{"compound": "hexagonal diamond Si", "experiment": "band gap 1.2 eV (4-layer polytype, optical transmission)", "method": "GGA-PBEsol", "calculated E_gap [eV]": 0.3}
{"compound": "beta-Mg2SiO4", "system": "-1% [001] uniaxial strain", "experiment": "unstrained Mg2SiO4 (forsterite, Pnma): band gap 8.7 eV (300 K, normal-incidence specular reflectance)", "method": "GGA-PBEsol", "calculated E_gap [eV]": 4.6}
{"compound": "FeSi", "space_group": "No. 198", "system": "in the RuSi lattice", "experiment": "unstrained FeSi (B20, P213): bulk modulus 184.7 GPa (powder, 300 K, X-ray diffraction in diamond anvil cell)", "method": "GGA-PBE", "B0 [GPa]": 63}
{"compound": "SnZnO2", "space_group": "No. 99", "system": "at 6 GPa", "method": "rVV10", "remark": "doubtful", "electron band mass [m0]": 0.46}
{"compound": "anti-Ruddlesden-Popper Ca4Sb2O", "space_group": "I4/mmm", "system": "-3% biaxial strain in the (001) plane", "method": "GGA-PBEsol", "E(ε) − E(0) [meV per atom]": 19.04, "average of the two in-plane principal stresses (tension taken as positive) [GPa]": -4.261}
{"compound": "BaSn3O4", "space_group": "No. 8", "method": "GW (G0W0@PBEsol)", "calculated direct gap Eg,dir [eV]": 1.245}
{"compound": "ordered Sc0.6Al0.4N", "space_group": "No. 166", "system": "(0001)-plane biaxial strain: +1.6%", "method": "GGA-PBE", "strain perpendicular to the (0001) plane [%]": -0.581}
{"compound": "TiHf2O6", "space_group": "C222", "method": "GGA-PBEsol", "distance from oxygen to the furthest atom in its first coordination sphere [Å]": 1.942}